DFT results

compound  space group  system  functional  remark  result  experiment
YScO3  #155  -  GGA-PBE  -  lowest optical-branch frequency at the BZ center (negative for an imaginary mode) 156.3 cm^-1  -
SrHfO3  Pnma  -  RPBE  -  conduction-band effective mass 0.60 m₀  -
GdRu2Si2  I4/mmm  -  LDA  -  mean density of states in a window of roughly ±0.2 eV centred on E_F 0.555 states/eV per atom; degree of spin polarisation around E_F -12.59 %; maximum site-projected spin moment 6.929 μB  ordered moment 6.98 μB (tetragonal ThCr2Si2-type, for Gd, 5 K, neutron powder diffraction)
GeSi2  #164  -1.2% axial strain in the [1-100] direction  GGA-PBEsol  doubtful: the k-points may have missed a band edge, or a crossing of bands  conduction-band effective mass 0.27 m₀  -
Hf3NbN4  #166  -3% (0001) biaxial strain  GGA-PBE  -  lattice parameter along the a axis 3.096 Å; lattice constant c 32.05 Å; volumetric mass density 12.82 g/cm^3; mean nearest-neighbour distance 2.221 Å; shortest N nearest-neighbour distance 2.204 Å; first-shell N bond distance (max.) 2.250 Å  -
Sr2MnS4  I4/mmm  -  GGA-PBEsol  -  mean density of states in a window of roughly ±0.2 eV centred on E_F 0.429 states/eV per atom; degree of spin polarisation around E_F 38.07 %; maximum site-projected spin moment 2.924 μB  -
ScGe2SbS5  #156  -  r2SCAN+rVV10  -  volumetric mass density 4.104 g/cm^3; mean nearest-neighbour distance 2.616 Å; lattice parameter along the a axis 3.796 Å; lattice constant c 15.31 Å; mean first-shell distance ⟨R⟩ for the S site 2.661 Å  -
CuAu-ordered Al0.5Ga0.5As  -  +1.5% (110) biaxial strain  PBE+D3  -  strain-induced change in total energy 3.431 meV/atom; average of the two in-plane principal stresses (tension taken as positive) 1.545 GPa  -
stishovite (SiO2)  #136  -  PBEsol+D3(BJ)  doubtful: it includes the strain energy of another functional's geometry  energy difference ΔE with respect to the C2/c phase -134.9 meV/atom  -
ordered Sn0.5Ge0.5N  #46  -  vdW-DF-C09  -  conduction-band effective mass 0.25 m₀  -
Sn2GeSiO6  R3  -  GGA-PBE  -  conduction-band effective mass 0.84 m₀  -
TaRe2S5Se  -  two-dimensional crystal, uniaxial strain of +1.2% in the sheet plane, transverse to the shortest primitive vector  GGA-PBE  doubtful  work function φ 4.63 eV  -